DFT results

Q: What does PET-OMat-S (machine-learned potential) give for a hafnium-for-scandium substitution in trigonal CaScPt2Ga2 (space group P-3m1) (1 out of 6)?
A: The substitution energy is 0.34 eV.

Task: estimate the LDA result for a gold-for-titanium substitution in tetragonal strontium titanate (space group I4/mcm) (1 out of 8).
Answer: calculated widest gap near the Fermi level 0.581 eV and calculated gap between filled and empty levels 0.000 eV
As measured, SrTiO3 (perovskite, I4/mcm) has a band gap of 3.25 eV (single crystal, 8 K, time-gated photoluminescence).

Q: What does r2SCAN give for a thin (101)-oriented layer of IrAuSn4 (film thickness ~11 Å, {111}-oriented with respect to the parent cubic axes, Pb in place of the outermost Sn)?
A: The density of states within about 0.2 eV of the Fermi level is 0.373 states/eV per atom.

Task: estimate the r2SCAN+SOC result for a lanthanum-for-barium substitution in tetragonal Ba3Pt4Sn4 (space group I-42m) (1 out of 9).
Answer: density of states within about 0.4 eV of the Fermi level 0.571 states/eV per atom

Q: What does r2SCAN give for orthorhombic YTiVIr2 (space group F222)?
A: The volume is 18.5 Å³/atom.

Q: What does r2SCAN give for a (100) slab of monoclinic Ca3Pd2Au7 (space group C2/m) (thickness t = 13.5 Å)?
A: The mean distance to the nearest neighbour is 2.817 Å, the distance between the film's outermost nuclei is 11.91 Å and the shortest distance between two atoms is 2.629 Å.

Q: What does r2SCAN give for a (100) film of Ta2Al3 (about 9 Å thick, with Ge for the outermost Al)?
A: The calculated band gap is 0.00 eV.

Task: estimate the PBEsol result for a (110) slab of tetragonal Zr2PdAl (space group P4/mmm) (thickness t = 6.4 Å).
Answer: density of states within about 0.2 eV of the Fermi level 0.837 states/eV per atom

Task: estimate the PET-OMat-S (machine-learned potential) result for a chlorine-for-sulfur substitution (site 2 of 3) in hexagonal Mo3VS6Se2 (space group P-6m2) (1 out of 18) (remark: doubtful: it includes the strain energy of another functional's geometry).
Answer: substitution energy 0.46 eV

Task: estimate the r2SCAN result for a neutral vacancy on the boron sublattice (next to 6 Ir) in hexagonal Pu2Ir3Rh3B4 (space group P6/mmm) (calculated in a cell of 24 atoms).
Answer: density of states within about 0.4 eV of the Fermi level 0.628 states/eV per atom, spin polarisation near the Fermi level 61.40 %, net spin moment of the cell 21.24 μB and largest spin moment on one atom 5.366 μB

Q: What does r2SCAN give for a (110) slab of tetragonal Zr4CrZn3 (space group P4/mmm) (thickness t = 6.9 Å) (remark: doubtful)?
A: The work function is 4.15 eV.

Q: What does r2SCAN give for a neutral arsenic interstitial in rhombohedral In3AlAs4 (space group R3m) (calculated in a cell of 48 atoms)?
A: The calculated gap between filled and empty levels is 0.000 eV.

Q: What does PBEsol give for orthorhombic La2ScRh4Ge3 (space group C222)?
A: The density of states within about 0.4 eV of the Fermi level is 0.609 states/eV per atom.

Q: What does r2SCAN+SOC give for an antimony-for-bismuth substitution in tetragonal Y2Ge2Bi (space group P4/mbm) (1 out of 6)?
A: The density of states within about 0.4 eV of the Fermi level is 0.508 states/eV per atom.

Task: estimate the SevenNet-l3i5 (machine-learned potential) result for rhombohedral Au2AgZn4 (space group R-3m).
Answer: volume 17.5 Å³/atom

Task: estimate the MS0 result for a germanium-for-aluminum substitution in monoclinic AgAl4 (space group C2/m) (1 out of 24) (remark: doubtful: it includes the strain energy of another functional's geometry).
Answer: substitution energy 0.33 eV

Q: What does GAM give for a (010) slab of monoclinic RbCaBrI2 (space group P21/m) (thickness t = 4.6 Å)?
A: The ionization energy is 6.29 eV.

Task: estimate the HSE12 result for trigonal FeCo4Ni (space group P3m1) (remark: doubtful: the run may have ended in a false, metastable or unconverged electronic or spin state).
Answer: net magnetic moment 1.91 μB/atom

Q: What does vdW-DF3-opt2 give for cubic Co2ZnSi (space group Fm-3m)?
A: The calculated band gap is 0.00 eV.

Task: estimate the HSE06 result for the (100) surface of InGa5N6 (space group C2) (4.9 Å film).
Answer: surface energy 1.89 J/m2

Task: estimate the r2SCAN+SOC result for a tin-for-aluminum substitution in tetragonal MgZr6Al (space group P4/mmm) (1 out of 4).
Answer: density of states within about 0.4 eV of the Fermi level 0.892 states/eV per atom

Task: estimate the MACE-MPA-0 (machine-learned potential) result for tetragonal CaNiCN (space group P4/nmm).
Answer: volume 11.5 Å³/atom

Task: estimate the r2SCAN result for Y6Cu6In2Ge (space group C2/m).
Answer: formation energy -0.46 eV/atom

Task: estimate the PBEsol result for a (101) slab of tetragonal Zr3RuFe2 (space group P4/mmm) (thickness t = 12.0 Å).
Answer: mean distance to the nearest neighbour 2.619 Å, distance between the film's outermost nuclei 10.83 Å and shortest distance between two atoms 2.465 Å

Task: estimate the PET-OMat-S (machine-learned potential) result for a (001) slab of tetragonal TaNb2O6 (space group P42/mnm) (thickness t = 17.5 Å).
Answer: surface energy 1.07 J/m2

Q: What does r2SCAN give for the (100) surface of Cu5In (space group Cmmm) (5.7 Å film)?
A: The surface energy is 1.37 J/m2.

Task: estimate the r2SCAN result for a neutral vacancy on the scandium sublattice in cubic ScZrRu2 (space group Fm-3m) (32 atoms per supercell, pure elements as reference).
Answer: formation energy 5.21 eV

Q: What does optB88-vdW give for a neutral vacancy on the germanium sublattice (next to 1 C) in cubic Ge7C (space group P-43m) (calculated in a cell of 32 atoms)?
A: The density of states within about 0.4 eV of the Fermi level is 0.255 states/eV per atom.

Task: estimate the rigid-ion Morse (force field) result for the (100) surface of SrCaTi2O6 (space group I-42m) (10.8 Å film).
Answer: surface energy 1.58 J/m2

Task: estimate the MACE-MPA-0 (machine-learned potential) result for tetragonal LaPtGa3 (space group I4mm) (remark: without LO-TO splitting).
Answer: highest zone-center phonon frequency 208 cm-1

Task: estimate the r2SCAN result for a (110) slab of cubic BaCaZnIn (space group F-43m) (thickness t = 13.9 Å).
Answer: work function 2.86 eV

Q: What does OFR2 give for a bromine-for-tellurium substitution (next to 1 Ti and 2 Zr) in monoclinic HfZr2TiTe8 (space group P2/m) (1 out of 16)?
A: The density of states within about 0.4 eV of the Fermi level is 0.402 states/eV per atom.